Calculated properties

- trigonal SnZrS4 [#156], shear strain of +4.5% between the [1-100] and [0001] directions: HSE06@PBE calculated smallest direct gap 2.490 eV
- tetragonal NbHfSr2O6 [#123]: DFT (PBEsol) formation energy -3.14 eV per atom
- VNb2CN2 [Immm]: MACE-MPA-0 (machine-learned potential) volume 10.4 Å³ per atom
- tetragonal GaInSe2 [#123]: DFT (PBEsol) formation energy -0.40 eV per atom
- orthorhombic Pb7La3 [#65]: DFT (PBEsol) density 10.51 g/cm³, mean distance to the nearest neighbour 3.338 Å, lattice constant a 4.759 Å, lattice constant b 25.81 Å, lattice constant c 4.805 Å, mean distance from the Pb site to its first shell of neighbours 3.397 Å
- trigonal SnGe2Se3 [#164]: PW91+SOC (remark: doubtful: the gap is so narrow that the bands may be crossed or inverted) calculated smallest direct gap 0.136 eV
- zinc-blende gallium(III) phosphide [#216], (110)-plane biaxial strain: +1%: PET-OMAD-S (machine-learned potential) (remark: without LO-TO splitting) highest zone-center phonon frequency 343 cm⁻¹ [measured: unstrained GaP (zinc blende, F-43m): highest zone-centre phonon 367 cm⁻¹ (Raman spectroscopy)]
- monoclinic In2Cu2S3Se [#5], (001)-plane biaxial strain: -0.5%: DFT (PBEsol) volume 21.5 Å³ per atom
- tetragonal NaLuSSe [#109]: DFT (PBE) volume 23.1 Å³ per atom
- tetragonal RhLaSi3 [#107], shear strain of +1.2% between the [100] and [001] directions: DFT (PBE) density of states within about 0.2 eV of the Fermi level 0.354 states/eV per atom
- monoclinic Zn5CdO6 [#8]: DFT-LDA volume 12.1 Å³ per atom
- trigonal Ge2SbGaTe5 [#156]: DFT (PBEsol) density of states within about 0.2 eV of the Fermi level 0.290 states/eV per atom
- hexagonal titanium monocarbide [#194]: MACE-MPA-0 (machine-learned potential) formation energy -0.35 eV per atom [measured: TiC (NaCl type, Fm-3m): formation enthalpy -185 kJ/mol (298 K)]
- tetragonal BiLaNa [#139]: MACE-MPA-0 (machine-learned potential) formation energy -0.50 eV per atom
- SiO2 [Fddd], +0.5% biaxial strain in the (001) plane: PET-OMAD-S (machine-learned potential) energy relative to the unstrained cell 0.270 meV/atom, mean in-plane stress, positive in tension 0.622 GPa
- Sr2TiSnO6 [I4/m]: hybrid DFT (HSE06) calculated smallest direct gap 4.740 eV
- WSeS [P-6m2]: optB86b-vdW (remark: doubtful: it includes the strain energy of another functional's geometry) formation energy -0.75 eV per atom
- orthorhombic Zn2Ti3TaSi2 [#63]: DFT (PBE) (remark: doubtful: it includes the strain energy of another functional's geometry) energy relative to the Fmm2 order -24.62 meV/atom
- trigonal Nb2AlAsS4 [#164]: PET-OMat-S (machine-learned potential) (remark: without LO-TO splitting) highest zone-center phonon frequency 429 cm⁻¹
- cubic CrK3O3 [#217]: DFT (r2SCAN) net magnetic moment 0.00 μB per atom
- antimony triselenide, isolated sheet, both in-plane lattice constants changed by +1%: hybrid DFT (HSE06) calculated smallest direct gap 1.304 eV
- orthorhombic In5P2Sb3 [#44], +1% uniaxial deformation along [010]: DFT (r2SCAN) longest distance from P to its first shell of neighbours 2.626 Å, mean transverse strain -0.258 %
- hexagonal Co8SiGe3 [#187], at p = 5 GPa: DFT (r2SCAN) lattice constant a 3.906 Å, lattice constant c 9.765 Å, density 9.235 g/cm³, mean distance to the nearest neighbour 2.307 Å, shortest distance from Ge to its first shell of neighbours 2.255 Å, longest distance from Ge to its first shell of neighbours 2.593 Å
- trigonal GaInScN3 [#156], (10-10)-plane biaxial strain: -2.4%: DFT (PBEsol) energy relative to the unstrained cell 17.37 meV/atom, mean in-plane stress, positive in tension -10.61 GPa
- trigonal vanadium disulfide [#164], in the HfS2 lattice: DFT (PBE) density of states within about 0.2 eV of the Fermi level 0.935 states/eV per atom, mean Fermi velocity 1.399 10⁵ m/s, spin polarisation near the Fermi level 89.80 %, largest spin moment on one atom 1.188 μB
- rhombohedral CuHf [#166]: PET-OMAD-S (machine-learned potential) elastic Debye temperature 206.6 K
- monoclinic titanium orthosilicate [#3], (100) in-plane biaxial strain of +3%, no out-of-plane cell relaxation: rigid-ion Morse (force field) energy relative to the unstrained cell 5.107 meV/atom, mean in-plane stress, positive in tension 1.804 GPa
- trigonal Mg4SeTe3 [#156]: RPBE formation energy -0.98 eV per atom
- rhombohedral Li2GeTeO6 [#146], (11-20)-plane biaxial strain: -1%: PBE+D3(BJ) mean electron effective mass 0.54 electron masses
- CaMg2N2 [P-3m1]: DFT (PBEsol) (remark: without LO-TO splitting) highest zone-center phonon frequency 496 cm⁻¹
- TaMo3C4 [Pm-3m], on the lattice of TaV3C4: MACE-MPA-0 (machine-learned potential) shear modulus (Hill average) 226.6 GPa, Young's modulus (Hill average) 591.5 GPa, elastic constant C11 1030 GPa, elastic constant C12 244.1 GPa, elastic constant C44 154.0 GPa
- hexagonal InAg2 [#194]: WC volume 18.6 Å³ per atom